{"formula": "TlPd5As", "sg": "P4/mmm, tetragonal", "case": "uniaxially strained by -1% along [100]", "xc": "GGA-PBEsol", "volume [Å³/atom]": 16.1}
{"formula": "ZrCo2Si2", "sg": "I4/mmm, tetragonal", "xc": "DFT-LDA", "density of states at the Fermi level [states/eV per atom]": 0.504}
{"formula": "Ge3C", "sg": "P-4m2, tetragonal", "xc": "DFT-LDA", "remark": "without LO-TO splitting", "highest zone-center phonon [cm-1]": 604}
{"formula": "ordered Ga2Sb0.5P2As0.5", "sg": "R3m, rhombohedral", "xc": "PET-MAD-S 1.6 (machine-learned potential)", "formation energy [eV/atom]": -0.27}
{"formula": "HfWN2", "sg": "P-6m2", "xc": "DFT-LDA", "density of states within about 0.2 eV of the Fermi level [states/eV per atom]": 0.170, "mean Fermi velocity [10⁵ m/s]": 2.686, "shear modulus (Hill average) [GPa]": 220.8, "Young's modulus (Hill average) [GPa]": 546.4, "elastic constant C11 [GPa]": 630.4, "elastic constant C12 [GPa]": 211.8}
{"formula": "Ru2PS2Br", "sg": "P21", "case": "+1.5% biaxial strain in the (001) plane", "xc": "DFT-LDA", "volume [Å³/atom]": 15.9}
{"formula": "ordered Ta2Se0.5Te0.5", "case": "two-dimensional structure", "xc": "GGA-PBE", "mean distance to the nearest neighbour [Å]": 2.820, "height between the outermost atoms [Å]": 7.534, "lattice constant a [Å]": 3.423, "mean distance from the Te site to its 5 nearest neighbours [Å]": 2.948}
{"formula": "cubic perovskite ZrPbO3", "xc": "GGA-PBEsol", "calculated smallest direct gap [eV]": 2.370}
{"formula": "Si2CO6", "sg": "C2", "case": "+2.4% uniaxial strain along [010], other dimensions held", "xc": "DFT-LDA", "mean distance to the nearest neighbour [Å]": 1.482, "shortest distance from Si to its first shell of neighbours [Å]": 1.609, "longest distance from Si to its first shell of neighbours [Å]": 1.640}
{"formula": "ordered Sn0.5Ge0.5Se0.5Te0.5", "case": "two-dimensional structure, ε = +3% along the shortest lattice translation, zero transverse strain", "xc": "HSE06@PBE", "calculated band gap [eV]": 1.20}
{"formula": "WSe3", "sg": "P6/mmm, hexagonal", "xc": "PET-OMAD-S (machine-learned potential)", "volume [Å³/atom]": 31.5}
{"formula": "Zr2PbBaO6", "sg": "Pmm2, orthorhombic", "xc": "MS2", "remark": "doubtful: it includes the strain energy of another functional's geometry", "formation energy [eV/atom]": -3.06}
{"formula": "mitrofanovite Pt3Te4", "sg": "R-3m", "case": "-0.8% biaxial strain in the (0001) plane", "xc": "PBE+D3(BJ)", "lattice constant a [Å]": 3.973, "lattice constant c [Å]": 35.18, "density [g/cm³]": 11.35, "mean distance to the nearest neighbour [Å]": 2.642, "shortest distance from Te to its first shell of neighbours [Å]": 2.609, "longest distance from Te to its first shell of neighbours [Å]": 2.687, "lab value": "unstrained Pt3Te4 (R-3m): a = 3.987, c = 35.361 Å (powder X-ray diffraction)"}
{"formula": "BiGaPt2", "sg": "Pmmn, orthorhombic", "xc": "GGA-PBEsol", "density of states within about 0.2 eV of the Fermi level [states/eV per atom]": 0.403}
{"formula": "SrBaO2", "sg": "R-3m", "case": "at 4 GPa", "xc": "rigid-ion Morse (force field)", "volume [Å³/atom]": 17.8}
{"formula": "B20 RuGe", "case": "under biaxial strain of +1.5% in the (001) plane, other dimensions fixed", "xc": "GGA-PBEsol", "lowest optical phonon at the zone centre (negative if imaginary) [cm⁻¹]": 113.0}
{"formula": "TaSTe", "sg": "F-43m, cubic", "xc": "GGA-PBEsol", "remark": "doubtful", "density of states within about 0.4 eV of the Fermi level [states/eV per atom]": 0.644}
{"formula": "Co2Ge", "sg": "Pnma, orthorhombic", "case": "uniaxially strained by -0.75% along [100]", "xc": "GGA-PBE", "lattice constant a [Å]": 5.000, "lattice constant b [Å]": 3.843, "lattice constant c [Å]": 7.227, "density [g/cm³]": 9.112, "mean distance to the nearest neighbour [Å]": 2.375, "shortest distance from Co to its first shell of neighbours [Å]": 2.355, "lab value": "Co2Ge (orthorhombic Co2Si-type, Pnma): a = 5.02, b = 3.82, c = 7.26 Å (XRD, on the paper's own axes); unstrained Co2Ge (hexagonal, P63/mmc): density = 8.91 g/cm³ (theoretical)"}
{"formula": "gamma-Ge3N4", "sg": "Fd-3m", "xc": "HSE06@PBE", "calculated band gap [eV]": 3.34}
{"formula": "ZrLi5P3", "sg": "C2/c, monoclinic", "xc": "GGA-PBE", "remark": "doubtful", "electron effective mass [m_e]": 0.52}
{"formula": "Cd2AgRh", "sg": "Fm-3m, cubic", "case": "at the lattice parameters of AuAgCd2", "xc": "GGA-PBE", "remark": "without LO-TO splitting", "highest zone-center phonon [cm-1]": 125}
{"formula": "ScGa2In3N6", "sg": "C2/m", "case": "+2% uniaxial strain along [001]", "xc": "GGA-PBEsol", "electron effective mass [m_e]": 0.13}
{"formula": "Pt4GeHf", "sg": "P-6m2, hexagonal", "xc": "GGA-PBEsol", "volume [Å³/atom]": 16.0}
{"formula": "trigonal Te", "case": "at 1.5 GPa", "xc": "PBE+D4", "volume [Å³/atom]": 30.8, "lab value": "Te (P3121) at ambient pressure: volume = 34.00 Å³/atom (diffraction)"}